Formula  Space group  System  Functional  Result  measured
RbInTe$_{2}$  No. 140  -  HSE06  lattice thermal conductivity along a at 300 K by the Boltzmann equation in HSE06 0.48 W/(m K); lattice thermal conductivity along b at 300 K by the Boltzmann equation in HSE06 0.48 W/(m K); lattice thermal conductivity along c at 300 K by the Boltzmann equation in HSE06 1.87 W/(m K); free path beyond which half of the heat is carried at 300 K by the Boltzmann equation in HSE06 7.9 nm; mean lattice thermal conductivity with one isotope of each element at 300 K by the Boltzmann equation in HSE06 0.95 W/(m K); share of the heat-carrying phonons' scattering that is by four-phonon collisions at 300 K by the Boltzmann equation in HSE06 20.1 %  -
Ag$_{2}$ZnSiSe$_{2}$S$_{2}$  No. 5  -  r²SCAN  bulk modulus 62 GPa  -
TaRu$_{2}$  No. 62  (210) facet  r2SCAN+rVV10  surface energy 3.09 J/m²  -
Hg$_{8}$In  No. 139  (101) facet  r2SCAN+rVV10  surface energy 0.51 J/m²  -
Sc2Fe3Ir  P63/mmc  -  r²SCAN  bulk modulus 128 GPa  -
Tb3Co7Be2  R-3m  -  r²SCAN  formation energy -0.16 eV per atom  -
ordered Hg$_{0.25}$Zn$_{0.75}$O  No. 31  -  r²SCAN  volume 13.1 Å³ per atom  -
palmierite-type Pb$_{3}$V$_{2}$O$_{8}$  -  -  HSE06  formation energy -1.88 eV per atom  Pb3V2O8 (P21/c): formation enthalpy -2374 kJ/mol (298 K)
CaAu$_{2}$Si  No. 63  -  r²SCAN  net magnetic moment 0.00 μB per atom  -
Sc$_{2}$RhB$_{6}$  No. 55  -  r²SCAN  shear modulus 182 GPa; Young's modulus 429 GPa  -
Bi  No. 229  -  r2SCAN+rVV10  shear modulus 17 GPa; Young's modulus 47 GPa  Bi (R-3m): Young's modulus 31.4 GPa (293 K); Bi (rhombohedral, R-3m): shear modulus 12.4 GPa
VSb$_{3}$O$_{7}$  No. 2  (01-2) facet  GGA-PBEsol  surface energy 0.31 J/m²  -
MgZrO$_{3}$  No. 148  temperature: 300  r²SCAN  lattice thermal conductivity along c at 300 K by the Boltzmann equation in r2SCAN 9.29 W/(m K)  -
Hf$_{2}$Ti$_{3}$C$_{4}$  No. 12  -  r²SCAN  formation energy -0.97 eV per atom  -
CuNiS$_{2}$  No. 156  -  r2SCAN+rVV10  net magnetic moment 0.26 μB per atom  -
stishovite (SiO$_{2}$)  -  -  r²SCAN  volume 7.8 Å³ per atom  volume 7.75 Å³/atom (diffraction)